crystal, symmetry, system, method, remark, result, measured
antiperovskite Sr₃SnO, -, -1.2% (001) biaxial strain, N12, -, volume 26 Å³ per atom, -
SrO₃, Aea2, -, WC, -, lowest optical phonon at the zone centre (negative if imaginary) 61.56 cm⁻¹, -
VCrIr3Mn3, P-6m2, -2% uniaxial strain along [11-20], DFT-r2SCAN, -, lowest optical phonon at the zone centre (negative if imaginary) -71.94 cm⁻¹, -
CaZnAgSi₂, I-4m2, -, DFT-PBEsol, -, formation energy -0.4 eV per atom, -
InGa₂Se₂, R3m, -, DFT-r2SCAN, -, formation energy -0.4 eV per atom, -
Ta₃Ni₂, I4/mmm, -, DFT-HSE06, -, elastic constant C33 286.9 GPa; elastic constant C44 114.5 GPa; Poisson's ratio (Hill average) 0.321, -
AlB₃N₄, P-4m2, -, DFT-PBEsol, -, lowest optical phonon at the zone centre (negative if imaginary) 279.2 cm⁻¹; mean lattice thermal conductivity at 300 K 230.8 W/(m K); lattice thermal conductivity across the c axis at 300 K 271.6 W/(m K); lattice thermal conductivity along the c axis at 300 K 149.2 W/(m K); mean lattice thermal conductivity at 300 K with a single isotope of each element 256.5 W/(m K), -
MgZnO₂, P4/mmm, "ε = +1% along [110], all other strain components zero", PBEsol+D3(BJ), -, "energy relative to the unstrained cell 1.061 meV/atom; uniaxial stress, positive in tension 3.471 GPa", -
Co2Si, Fm-3m, -, SCAN, -, volume 12 Å³ per atom, Co2Si (Pnma): volume 10.89 Å³/atom (diffraction)
chalcopyrite CuGaS₂, I-42d, -, PET-MAD-S 1.6 (machine-learned potential), -, formation energy -0.7 eV per atom, -
ZrWIr₆, P-6m2, -, DFT-PBEsol, -, elastic constant C33 677.9 GPa; elastic constant C44 173.9 GPa; Poisson's ratio (Hill average) 0.257; longitudinal speed of sound in a polycrystal 5.468 km/s; transverse speed of sound in a polycrystal 3.128 km/s; elastic Debye temperature 422.0 K, -
InSnSb, P3m1, -0.75% uniaxial deformation along [0001], HSEsol+SOC, -, calculated band gap 0.0 eV, -
ReRu2, P63/mmc, -, DFT-PBEsol, -, bulk modulus 361 GPa, -
InAl₆Sb₃As₄, C2/m, pressure: 2 GPa, DFT-PBEsol, -, lowest optical phonon at the zone centre (negative if imaginary) 45.74 cm⁻¹, -
ZrOsIrAl, F-43m, -, TPSS, -, calculated band gap 0.5 eV, -
Cu₂TlBSe₄, I-4, -, rVV10, -, formation energy -0.1 eV per atom, -
HfV₃P₂, I4mm, -1.5% (110) biaxial strain, DFT-PBEsol, -, "density of states within about 0.2 eV of the Fermi level 0.771 states/eV per atom; energy relative to the unstrained cell 9.581 meV/atom; mean in-plane stress, positive in tension -7.711 GPa", -
rock-salt ZnTe, Fm-3m, -, PET-OMAD-S (machine-learned potential), without LO-TO splitting, highest zone-center phonon frequency 85 cm⁻¹, ZnTe (F-43m): highest zone-centre phonon 176.8 cm⁻¹ (inelastic neutron scattering at room temperature)
SrCO3, R3m, -1% uniaxial strain along [1-100], DFT-HSE06, -, "calculated smallest direct gap 6.451 eV; energy relative to the unstrained cell 0.480 meV/atom; uniaxial stress, positive in tension -1.170 GPa", -
Al5NP4, Imm2, -, PET-MAD-S 1.6 (machine-learned potential), without LO-TO splitting, highest zone-center phonon frequency 659 cm⁻¹, -
Co₂RuSi₂, I4/mmm, +2% (001) biaxial strain, DFT-r2SCAN, -, strain normal to the (001) plane -2.233 %, -
Ni₂Te, Cmcm, +0.5% (010) biaxial strain, r²SCAN+rVV10, -, volume 17 Å³ per atom, -
FePbF₆, Fm-3m, -, r²SCAN+rVV10, -, volume 18 Å³ per atom, -
TiIr, Pnma, -, r²SCAN+rVV10, -, formation energy -0.9 eV per atom, -
Y₂Ge₂O₇, C2/m, "+2% equibiaxial strain in (001), other strain components zero", CHGNet 0.3.0+D3(BJ) (machine-learned potential), -, lowest optical phonon at the zone centre (negative if imaginary) 63.57 cm⁻¹, -
CsInRuH6, P312, -, optB88-vdW, -, volume 15 Å³ per atom, -
TaAu₄, C2/m, -, SevenNet-l3i5 (machine-learned potential), doubtful: it relaxed to a cell whose proportions differ from the given one's by over 8%, shear modulus (Hill average) 15.31 GPa; Young's modulus (Hill average) 44.56 GPa; highest zone-centre vibration of the computed cell 136.9 cm⁻¹; Poisson's ratio (Hill average) 0.455; longitudinal speed of sound in a polycrystal 3.210 km/s; transverse speed of sound in a polycrystal 0.919 km/s, -
Nb2Pt, I4/mcm, -0.8% biaxial strain in the (001) plane, MS-PBEl, -, "density of states within about 0.2 eV of the Fermi level 0.849 states/eV per atom; energy relative to the unstrained cell 3.597 meV/atom; mean in-plane stress, positive in tension -3.805 GPa", -
InAlB2N4, I-42m, -, AFQMC, -, cohesive energy 5.253 eV/atom, -
delafossite CuInO2, R-3m, +1.5% uniaxial strain along [11-20], MACE-MPA-0 (machine-learned potential), without LO-TO splitting, highest zone-center phonon frequency 580 cm⁻¹, "unstrained CuInO2 (3-layer polytype, R-3m): highest zone-centre phonon 678 cm⁻¹ (powder, Raman)"
K2TiRuO6, Fm-3m, -, DFT-PBEsol, -, density of states within about 0.2 eV of the Fermi level 0.439 states/eV per atom; shear modulus (Hill average) 112.3 GPa; Young's modulus (Hill average) 278.7 GPa; elastic constant C11 361.4 GPa; elastic constant C12 87.43 GPa; elastic constant C44 98.37 GPa, -
thortveitite-type In₂Si₂O₇, -, -1% uniaxial deformation along [001], DD-PBE0, -, calculated smallest direct gap 6.190 eV, -